LuPdCuSn [F-43m, cubic], on the lattice of ScPdCuSn
functional: GGA-PBEsol
remark: without LO-TO splitting
top zone-centre optical mode: 162 1/cm

Zr2Nb2CN [P3m1, trigonal]
functional: PET-MAD-S 1.6 (machine-learned potential)
remark: without LO-TO splitting
top zone-centre optical mode: 567 1/cm

ordered AuAlSe0.5S1.5 [C2, monoclinic]
functional: MACE-MPA-0 (machine-learned potential)
remark: without LO-TO splitting
top zone-centre optical mode: 389 1/cm

tetrataenite (NiFe), +2.4% shear strain between [001] and [100]
functional: GGA-PBEsol
remark: without LO-TO splitting
top zone-centre optical mode: 301 1/cm

hexagonal GaTe [P63/mmc, hexagonal]
functional: r2SCAN+D3(BJ)
remark: without LO-TO splitting
top zone-centre optical mode: 288 1/cm
measured: GaTe (P63/mmc): highest zone-centre phonon 287.1 cm⁻¹ (film, micro-Raman)

CdLaLuSiO6 [R3, rhombohedral]
functional: r²SCAN
remark: without LO-TO splitting
top zone-centre optical mode: 729 1/cm

ordered Mg0.5Hg0.5S [P-4m2, tetragonal], -2% uniaxial strain along [100]
functional: r²SCAN
remark: without LO-TO splitting
top zone-centre optical mode: 351 1/cm

CaZrIr2Al [I-4m2, tetragonal]
functional: GGA-PBEsol
remark: without LO-TO splitting
top zone-centre optical mode: 320 1/cm

ScTiP2 [R-3m, rhombohedral]
functional: MACE-MPA-0 (machine-learned potential)
remark: without LO-TO splitting
top zone-centre optical mode: 362 1/cm

Cs2RbAsF6 [Fm-3m, cubic]
functional: LDA
remark: without LO-TO splitting
top zone-centre optical mode: 522 1/cm

AgCu5 [Pmmm, orthorhombic]
functional: r²SCAN
remark: without LO-TO splitting
top zone-centre optical mode: 243 1/cm

CsCoS2 [Immm, orthorhombic]
functional: HSE
remark: without LO-TO splitting
top zone-centre optical mode: 398 1/cm

Sc4Au3In [R-3m, rhombohedral]
functional: r²SCAN
remark: without LO-TO splitting
top zone-centre optical mode: 220 1/cm

ZrZnAl2 [P4/mmm, tetragonal]
functional: HSE
remark: without LO-TO splitting
top zone-centre optical mode: 328 1/cm

Cs2TiBr5I [I4mm, tetragonal], -0.5% biaxial strain in the (110) plane
functional: r²SCAN
remark: without LO-TO splitting
top zone-centre optical mode: 253 1/cm

Be2CdZn2S5 [R3m, rhombohedral], at 12 GPa
functional: r²SCAN
remark: without LO-TO splitting
top zone-centre optical mode: 700 1/cm